Computed values

TiSi (space group Cmmm), (100) surface, 14.5 Å film by DFT (PBE) => DOS near E_F (about ±0.2 eV) 0.638 states/eV per atom
magnesium telluride (MgTe) (space group P6422), (10-10) facet, 6.5 Å thin film by DFT (r2SCAN) => ionization potential (IP) 5.56 eV
intermetallic FePt2Ni (space group P4/mmm), (110) facet, 7.7 Å thin film by DFT (PBE) => work function φ 5.05 eV
PtPdSi2 (platinum palladium silicide) (space group Pmc21), (010) facet, 18.2 Å thin film by DFT (PBE) => surface energy γ 1.88 J m-2
MgAl2O4 spinel (space group Fd-3m) by DFT (PBEsol) => average volume per atom 9.6 Å^3/atom; vs measured: volume 9.42 Å³/atom (diffraction)
wurtzite AlAs (space group P63mc), (10-10) surface, 7.0 Å film by PET-OMat-S (machine-learned potential) => surface energy γ 0.62 J m-2
Sc2Ti2O7 (scandium titanium oxide) (space group C2/m), point defect Pb_{Sc}, Pb doping level: 25% by DFT (PBE) (remark: doubtful: the moment doesn't fit the electron count, so bands are partly filled on this k-mesh) => M_tot per cell 0.769 μB, maximum atom-resolved spin moment 0.194 μB
HfZr3O8 (space group P-4m2), Y substituting for Zr (site 1 of 2), 16.7% Y by hybrid DFT (HSE06) => theoretical widest DOS gap near the Fermi level E_F 5.319 eV, theoretical E_gap (HOMO-LUMO) 0.000 eV, M_tot per cell 1 μB, maximum atom-resolved spin moment 0.128 μB
hexagonal manganese monoantimonide, (10-10) facet, 10.6 Å thin film by DFT (PBE) => avg. NN distance r_NN 2.718 Å, geometric slab thickness excluding atomic radii 9.440 Å, shortest interatomic distance 2.698 Å
niobium diarsenide (NbAs2) (space group C2/m), (100) facet, 16.2 Å thin film by DFT-LDA => surface energy γ 1.78 J m-2
rock-salt caesium chloride (space group Fm-3m), (001) facet, 3.4 Å thin film by HSE06@PBE => theoretical band gap 5.61 eV; vs measured: bulk CsCl (Pm-3m): band gap 8.0 eV
AlN (space group F-43m), (110) surface, 10.8 Å film by PBEsol+D3(BJ) => E_vac − E_CBM 3.05 eV; vs measured: AlN (phase not stated): electron affinity 1.9 eV (clean surface, approximate)
ordered ZnS0.5Se0.5 (space group R3m) by revPBE+U => theoretical widest DOS gap near the Fermi level E_F 1.735 eV, theoretical E_gap (HOMO-LUMO) 1.735 eV
TiGeSi (space group C2/c), (010) surface, 16.7 Å film by DFT (PBE) => DOS near E_F (about ±0.2 eV) 0.483 states/eV per atom
Ge1 Si5 (space group Imm2), (100) facet, 5.8 Å slab, dangling bonds saturated with H by LAK => E_vac − E_CBM 3.01 eV
monoclinic zirconium(IV) oxide (space group P21/c) by rigid-ion Morse (force field) => average volume per atom 11.8 Å^3/atom; vs measured: volume 11.70 Å³/atom (diffraction)